DFT results

Crystal & Symmetry & Case & Functional & Remark & Result & measured \\
\hline
rock-salt VN & Fm-3m & - & r²SCAN & without LO-TO splitting & top optical phonon 381 cm⁻¹ & - \\
Al5P3Sb2 & R3m & - & r²SCAN & doubtful: it includes the strain energy of another functional's geometry & energy of formation -0.47 eV per atom & - \\
RuCoAl2 & P4/mmm & - & r²SCAN & - & lattice constant a 2.917 Å; lattice constant c 5.803 Å; density 7.197 g/cm³; mean distance to the nearest neighbour 2.509 Å; shortest distance from Ru to its first shell of neighbours 2.547 Å; longest distance from Ru to its first shell of neighbours 2.547 Å & - \\
NbSe2F & Amm2 & - & LDA & - & energy of formation -1.19 eV per atom & - \\
Pt3IrGe2Si2 & Pm & +1.5% biaxial strain parallel to (010) & GGA-PBEsol & - & volume 15.4 Å³ per atom & - \\
HfZrN2 & P4/mmm & - & GGA-PBE & - & density 10.39 g/cm³; mean distance to the nearest neighbour 2.282 Å; lattice constant a 3.228 Å; lattice constant c 4.565 Å; mean distance from the N site to its 6 nearest neighbours 2.283 Å & - \\
Ga2Al2N3As & Pm & under uniaxial strain of -1% in the [100] direction & PET-OMAD-S (machine-learned potential) & - & volume 13.3 Å³ per atom & - \\
Ti4Mo2CN & P-3m1 & - & GGA-PBEsol & - & density of states within about 0.2 eV of the Fermi level 0.910 states/eV per atom & - \\
TiWCo4 & F-43m & - & PET-OMat-S (machine-learned potential) & without LO-TO splitting & top optical phonon 382 cm⁻¹ & - \\
Ba2SrSn3O9 & P-3m1 & - & HSE06@PBE & - & calculated band gap 2.21 eV & - \\
GeVCSn & P3m1 & - & rev-vdW-DF2 & - & density of states within about 0.2 eV of the Fermi level 0.576 states/eV per atom & - \\
scheelite-type yttrium orthovanadate & I4_1/a & - & GGA-PBEsol & - & volume 11.6 Å³ per atom & YVO4 (I41/amd): volume 13.28 Å³/atom (diffraction) \\
beta-YDS & C2/m & under uniaxial strain of +1% in the [001] direction & GGA-PBE & - & lattice constant a 6.903 Å; lattice constant b 9.028 Å; lattice constant c 4.828 Å; density 3.904 g/cm³; mean distance to the nearest neighbour 1.756 Å; shortest distance from Si to its first shell of neighbours 1.640 Å & Y2Si2O7 (C2/m): a = 6.873, b = 8.97, c = 4.718 Å (298 K, on the paper's own axes); unstrained Y2Si2O7 (keiviite, monoclinic, thortveitite group, C2/m): density 4.05 g/cm³ \\
W2MoN3 & P-6m2 & - & MACE-MPA-0 (machine-learned potential) & - & lowest optical phonon at the zone centre (negative if imaginary) 111.9 cm⁻¹ & - \\
Na6S5O & P31m & -1.5% biaxial strain parallel to (0001) & GGA-PBE & doubtful & mean electronic relative permittivity 3.645; long-wavelength refractive index (mean over directions) 1.909 & - \\
AgBiF4 & Cmmm & - & r²SCAN & doubtful & hole mass (harmonic mean over directions) 4.158 m_e & - \\
Co6ZrSiGe5 & P6mm & - & LAK & - & volume 13.2 Å³ per atom & - \\
SnGeSe2 & Pmc21 & -3% uniaxial strain along [100] & rVV10 & - & lowest optical phonon at the zone centre (negative if imaginary) 28.52 cm⁻¹ & - \\
CsTlSnF6 & P3m1 & - & SevenNet-l3i5 (machine-learned potential) & without LO-TO splitting & top optical phonon 513 cm⁻¹ & - \\
berlinite aluminum orthophosphate & P3_221 & under an applied pressure of 15 GPa & GGA-PBE & - & change in volume -24.09 % & - \\
Na3Au & Fm-3m & - & GGA-PBEsol & - & bulk modulus 22 GPa & - \\
CdZnSn2O6 & R3 & - & PBE+D3(BJ) & - & mean electron mass 0.17 electron masses & - \\
Sr4Cd4Pb3Te3 & Cm & -1.5% biaxial strain parallel to (001) & GGA-PBE & - & volume 33.6 Å³ per atom & - \\
Al3As2Sb & Imm2 & - & PET-OMAD-S (machine-learned potential) & - & volume 24.8 Å³ per atom & - \\